Computed values

Q: What does DFT (r2SCAN) give for Sc2RhIn in P4/mmm?
A: The average volume per atom is 20 Å³ per atom.

Task: estimate the r2SCAN+rVV10 result for Sc2NH in P3m1.
Answer: average volume per atom 12 Å³ per atom

Task: estimate the DFT (r2SCAN) result for Ba2IrSiO6 in Fm-3m.
Answer: average volume per atom 12 Å³ per atom

Task: estimate the DFT (r2SCAN) result for TiNiSb in F4̄3m.
Answer: average volume per atom 17 Å³ per atom
As measured, it has a volume of 16.87 Å³/atom (diffraction).

Task: estimate the DFT (r2SCAN) result for Nb5W in Cmmm.
Answer: average volume per atom 18 Å³ per atom

Task: estimate the DFT (r2SCAN) result for CaCu₄In in F4̄3m.
Answer: average volume per atom 15 Å³ per atom

Task: estimate the r2SCAN+rVV10 result for Ag2GeTe3 in Imm2.
Answer: average volume per atom 31 Å³ per atom

Q: What does DFT (r2SCAN) give for AgCd₂BS₄ in Pmn2₁?
A: The average volume per atom is 21 Å³ per atom.

Q: What does r2SCAN+rVV10 give for ordered MgTe₀.₇₅Se₀.₂₅ in Pmn2₁?
A: The average volume per atom is 31 Å³ per atom.

Q: What does r2SCAN0 give for Zn₂HfO₄ in P4₁22?
A: The average volume per atom is 12 Å³ per atom.

Q: What does hybrid DFT (HSE06) give for zinc-blende cadmium sulfide in F4̄3m?
A: The average volume per atom is 26 Å³ per atom.
Experimentally, it has a volume of 24.81 Å³/atom (diffraction).

Q: What does DFT (r2SCAN) give for Ca₇Ge₃N₂ in C2/m?
A: The average volume per atom is 22 Å³ per atom.

Q: What does DFT (PBEsol) give for Y₃Ni₃Sb₄ in I4̄3d?
A: The average volume per atom is 20 Å³ per atom.

Task: estimate the DFT (r2SCAN) result for AlGeO3 in P-31m.
Answer: average volume per atom 12 Å³ per atom

Q: What does DFT (r2SCAN) give for Ba₂Zn₃Si in Fmmm?
A: The average volume per atom is 28 Å³ per atom.

Task: estimate the DFT (r2SCAN) result for ordered Cd₀.₂Zn₀.₈O in I4̄m2.
Answer: average volume per atom 13 Å³ per atom